Simulation summary

SevenNet-0+D3(BJ) (machine-learned potential) run on LaPbS2Cl [#11] finished: formation energy = -1.63 eV per atom
DFT-LDA run on MgPtIn [#107] finished: density of states within about 0.2 eV of the Fermi level = 0.292 states/eV per atom, mean Fermi velocity = 8.932 10⁵ m/s
optB88-vdW run on NbReSeTe3 [P3m1] (remark: doubtful: a missing or small moment may come from starting with too little spin, or none) finished: largest spin moment on one atom = 0.161 μB
DFT (r2SCAN) run on Rb2VMnF6 [#225] finished: formation energy = -3.06 eV per atom
PET-OMAD-S (machine-learned potential) run on Ba2MgAl2As4 [#12] finished: shear modulus (Hill average) = 25.14 GPa, Young's modulus (Hill average) = 63.68 GPa, Poisson's ratio (Hill average) = 0.266, longitudinal speed of sound in a polycrystal = 4.040 km/s, transverse speed of sound in a polycrystal = 2.280 km/s, elastic Debye temperature = 258.6 K
hybrid DFT (HSE06) run on YNi3Au2 [#191] finished: computed band gap = 0.00 eV
DFT-LDA run on C40 VSi2, -1% biaxial strain in the (11-20) plane finished: volume = 12.1 Å³ per atom [lab value: unstrained VSi2 (P6422): volume 12.82 Å³/atom (diffraction)]
SevenNet-l3i5 (machine-learned potential) run on InGaAl4N3P3 [#8], +3% uniaxial strain along [100], other dimensions held finished: energy relative to the unstrained cell = 6.102 meV/atom, uniaxial stress, positive in tension = 4.045 GPa